lithium tellurite (Li2TeO3) [#2] | r²SCAN+D4 | E_form -1.80 eV per atom
Cs3Ag [#187] | r2SCAN meta-GGA | E_form 0.02 eV per atom
cupric oxide (CuO) [#15] | r²SCAN+U | E_form -0.77 eV per atom [experiment: CuO (tenorite, C2/c): formation enthalpy = -157.3 kJ/mol, or -0.8152 eV/atom (298 K)]
VCoB3 [#63] | r2SCAN meta-GGA | E_form -0.60 eV per atom
aluminum nitride (AlN) [#216] | HSE06 hybrid DFT | E_form -1.49 eV per atom [experiment: AlN (P63mc): formation enthalpy = -1.65 eV/atom (298 K, Kubaschewski thermochemical tables)]
Ti4NbCN4 [#194] | r2SCAN meta-GGA | E_form -1.64 eV per atom
cadmium selenide (CdSe) [#136] | HSE06 hybrid DFT | E_form -0.73 eV per atom [experiment: CdSe (P63mc): formation enthalpy = -144.8 kJ/mol]
NaInSb2 [#39] | r²SCAN+rVV10 | E_form -0.26 eV per atom
ZrSiO4 [I41/amd] | HSE06 hybrid DFT | E_form -3.29 eV per atom [experiment: formation enthalpy = -2033.4 kJ/mol (zircon, 298 K)]
Ti3Mn4FeCo4Ge4 [#160] | r2SCAN meta-GGA | E_form -0.28 eV per atom
ZnIn2SnP4 [I-4] | r²SCAN+rVV10 | E_form -0.31 eV per atom
RuSn2 [#64] | r2SCAN meta-GGA | E_form -0.05 eV per atom
Mg3B17N14 [P-6m2] | r2SCAN meta-GGA | E_form -1.09 eV per atom
Ca3Y9Al18CrSiO48 [#1] | r²SCAN+U | E_form -3.52 eV per atom
Ca3Ta2Nb4O12 [#26] | r2SCAN meta-GGA | E_form -2.82 eV per atom
GaAl6Sb7 [R3m] | r2SCAN meta-GGA | E_form -0.27 eV per atom
CaAg2Si2 [#129] | r2SCAN meta-GGA | E_form -0.15 eV per atom
BiSbSe3 [#10] | r²SCAN+rVV10 | E_form -0.35 eV per atom
SrCu2O4 [#69] | HSE06+D3 | E_form -1.21 eV per atom
RaNiO3 [#99] | r2SCAN meta-GGA | E_form -1.54 eV per atom
Cs4Mg3Br4Cl6 [#64] | r2SCAN meta-GGA | E_form -2.13 eV per atom
PbTi2GeW2O12 [#7] | r2SCAN meta-GGA | E_form -2.44 eV per atom
TlLaW2O8 [#82] | r²SCAN+rVV10 | E_form -2.56 eV per atom
CsTlBr3 [Fm-3m] | r²SCAN+rVV10 | E_form -1.28 eV per atom